Simulation summary

We ran r2SCAN on the ScTi7Ta8C16(30-2) surface in P-1 and found that its surface formation energy is 1.66 J/m2.
When the BaPdZn(10-13) surface in P63/mmc is calculated with r2SCAN, the work function Φ is 2.68 eV.
We ran r2SCAN on Ni7Rh3 in C2/m and found that its average volume per atom is 11.7 A^3/atom.
We ran r2SCAN on the Ca3Cu2Al7(01-15) surface in R-3m and found that its work function Φ is 3.44 eV.
When ordered CuZn2Ga0.125Al0.875S4 in I-42m is calculated with B3LYP, the theoretical band gap in the presence of spin-orbit coupling is 3.04 eV, the calculated density is 3.66 g cm⁻³ and the formation energy with respect to competing phases is 1 meV/atom.
When Mn2Pd5In in Pbam is calculated with r2SCAN, the magnetic moment is 1.17 μ_B/atom.
We ran r2SCAN on SrCu5P3 in Cmcm and found that its E_form is -0.42 eV atom⁻¹.
When the YAg2Zn3(30-31) surface in P6/mmm is calculated with r2SCAN (remark: perhaps lowered by a distortion), the surface formation energy is 1.17 J/m2.
We ran the study of adsorption in HSE06 (starting from r2SCAN's structures) on the TiS(10-11) surface in P-6m2 and found that its OH adsorption energy (HSE06) is -2.57 eV, its HSE06 adsorption energy of Cl is -2.97 eV and its HSE06-calculated ΔE_Cl* − ΔE_OH* is -0.394 eV.
When Ca3Ga2Ge3O12 garnet is calculated with HSE06, the theoretical minimum direct band gap is 5.12 eV and the theoretical band gap in the presence of spin-orbit coupling is 5.12 eV.
When the neutral Ti vacancy (V_Ti) in TiNi2Rh in P4/mmm (Ti-rich) is calculated with r2SCAN, the ΔEf is 4.15 eV.
We ran rev-vdW-DF2 on orthorhombic PdS2 in Pbca and found that its calculated density is 4.93 g cm⁻³, its formation energy with respect to competing phases is -27 meV/atom and its total density of states (TDOS) at EF is 0.07 per eV per atom. As measured, it has a density of 4.91 g/cm³.
When LaMoO4 in I41/a is calculated with PBEsol, the average volume per atom is 13.9 A^3/atom.
When Pd3P2S8 in P-3m1 is calculated with HSE06, the theoretical energy gap is 2.60 eV. When it is measured, the band gap is 2.2 eV.
When Ga2BiP in I-42d is calculated with HSEsol, the average volume per atom is 24.6 A^3/atom.
We ran r2SCAN+rVV10 on BaIrGa3 in I4mm and found that its calculated density is 8.39 g cm⁻³, its formation energy with respect to competing phases is 88 meV/atom, its atomization energy per atom is 4.29 eV atom⁻¹ and its total density of states (TDOS) at EF is 0.53 per eV per atom.
We ran r2SCAN+rVV10 on ScCuIn2 in Cmcm and found that its shear elastic modulus is 43 GPa and its Young's modulus is 112 GPa.
We ran r2SCAN+U+rVV10 on MnTaOF5·4H2O in P21 and found that its E_form is -1.96 eV atom⁻¹.
We ran HSE06 on NaAlTe2 in I-42d and found that its theoretical energy gap is 3.08 eV.
When Y4BiSe2 in Cmcm is calculated with r2SCAN+rVV10, the bulk elastic modulus is 73 GPa.
When the (221) surface of BaBiO3 in Pm-3m is calculated with r2SCAN+rVV10, the surface formation energy is 0.73 J/m2.
We ran r2SCAN on Ti5VRh6 in P4/mmm and found that its E_form is -0.72 eV atom⁻¹.
When Li6Nb2O7 in P-1 is calculated with HSE06, the E_form is -2.33 eV atom⁻¹.
We ran HSE06 on Cr2SiO4 in Fddd and found that its largest atom-resolved magnetic moment is 3.01 μB, its magnetization is 0.00 T and its energy advantage of parallel spin alignment over the best alternative arrangement is -136 meV per magnetic atom.
When Y2IrGe in P21/m is calculated with r2SCAN, the bulk elastic modulus is 96 GPa.
We ran r2SCAN+rVV10 on the CsTeSe3(10-2) surface in P21/c and found that its surface formation energy is 0.24 J/m2.
When the (210) surface of Zr6Cu7Zn16 in Fm-3m is calculated with PBEsol, the surface formation energy is 1.84 J/m2.
When the Ni5B2(30-1) surface in C2/c (NSP calculation) is calculated with RPBE, the surface formation energy is 2.17 J/m2.
We ran HSE06 on Ba4Ta2O9 in P63/m and found that its smallest HSE06 direct gap between the first and second conduction bands near the band edge (up to 5 eV) is 0.12 eV.
We ran r2SCAN on Ca2Sc2O5 in C2/m and found that its calculated density is 3.59 g cm⁻³, its formation energy with respect to competing phases is 75 meV/atom and its atomization energy per atom is 6.44 eV atom⁻¹.
When ilmenite-type CdSnO3 is calculated with r2SCAN, the ε_elec from r2SCAN is 4.33.
We ran r2SCAN on MgFeGaO4 in P4122 and found that its theoretical energy gap is 1.30 eV.